DFT results

At the GGA-PBE level, GaAl₂P₃ [Imm2, No. 44] (lattice fixed to that of GaAl₂As₃) shows a calculated minimum direct band gap of 1.561 eV.
According to rSCAN, elpasolite Cs₂LiLaCl₆ (at 2 GPa) has a calculated minimum direct band gap of 5.314 eV.
According to HSE06@PBE, InNbO₄ [Cmmm, No. 65] has a calculated minimum direct band gap of 4.054 eV.
At the HSEsol level, AlTaO₄ [Cmc2₁, No. 36] ((001) biaxial strain, ε = +1.5%) shows a calculated minimum direct band gap of 4.452 eV.
According to r2SCAN meta-GGA, Na2GaAlO4 [Pc] has a calculated minimum direct band gap of 4.111 eV.
At the GGA-PBE level, BaO₂ [Cmcm, No. 63] shows a calculated minimum direct band gap of 2.730 eV.
According to HSE06 hybrid DFT, ZrSiO₄ [F4̄3m, No. 216] has a calculated minimum direct band gap of 6.397 eV.
According to PBE0@PBE, Al₄P₂AsSb [Pmm2, No. 25] (+1.5% strain along [100], no Poisson relaxation) has a calculated minimum direct band gap of 2.089 eV.
According to r2SCAN meta-GGA, YSc2AlN4 [I-4m2] has a calculated minimum direct band gap of 0.869 eV.
At the HSE06 hybrid DFT level, CdZnSeTe [P3m1, No. 156] ((101̄0) biaxial strain, ε = -1.5%) shows a calculated minimum direct band gap of 1.572 eV.
At the HSE06@PBE level, YTaS4 [C2/c] shows a calculated minimum direct band gap of 1.683 eV.
According to DFT-LDA, CaF₂ [P4₂/mnm, No. 136] (at 2.5 GPa) has a calculated minimum direct band gap of 6.724 eV. Experiment gives CaF2 (Fm-3m) at ambient pressure a smallest direct gap of 12.1 eV (far-UV reflectance).
According to GGA-PBE, Ga₄P₂AsSb [Pmm2, No. 25] has a calculated minimum direct band gap of 0.198 eV.
According to GW (G0W0@PBEsol), cubic BaZrO3 [Pm-3m] (on the lattice of SrZrO3) has a calculated minimum direct band gap of 5.042 eV. Measurements on unstrained BaZrO3 (cubic perovskite, Pm-3m) find a smallest direct gap of 5.3 eV (Γ-Γ).
At the PBE+D3(BJ) level, alpha-quartz GeO₂ shows a calculated minimum direct band gap of 3.330 eV. Experimentally, GeO2 (P3221) has a band gap of 6.6 eV (hexagonal, quartz type).
According to HSE06@PBE, orthorhombic BaPbO₃ (uniaxial strain ε = +1% along [100]) has a calculated minimum direct band gap of 0.481 eV.
According to PBE0@PBE, GeSi₅N₈ [R3̄m, No. 166] has a calculated minimum direct band gap of 4.331 eV.
At the GGA-PBEsol level, InGa₅P₃As₃ [P3m1, No. 156] shows a calculated minimum direct band gap of 0.380 eV.
According to GW (G0W0@PBEsol), ZrSiC2 [R3m] (+1.5% biaxial strain in the (0001) plane) has a calculated minimum direct band gap of 1.501 eV.
According to r2SCAN meta-GGA, cubic BAs (+3.38% [110]/[001] shear strain) has a calculated minimum direct band gap of 2.987 eV. Experimentally, unstrained BAs (zinc blende, F-43m) has a smallest direct gap of 4.12 eV (300 K, spectroscopic ellipsometry).
According to HSE06@PBE, Ga₄P₃As [Cm, No. 8] has a calculated minimum direct band gap of 2.201 eV.
According to GW (G0W0@PBEsol), AlGaO₃ [R3c, No. 161] has a calculated minimum direct band gap of 6.615 eV. When AlGaO3 (alloy, R-3c) is measured, the band gap is 6.45 eV (film, XPS energy-loss onset).
According to GW (G0W0@PBE), cubic CaTiO3 [Pm-3m] has a calculated minimum direct band gap of 3.881 eV. Experimentally, CaTiO3 (orthorhombic perovskite, Pnma) has a smallest direct gap of 3.5 eV (Gamma-Gamma, approximate).
At the PW91 level, wurtzite GaP shows a calculated minimum direct band gap of 1.265 eV. In the lab, GaP (P63mc) shows a band gap of 2.19 eV (nanostructure, film, 10 K, photoluminescence excitation).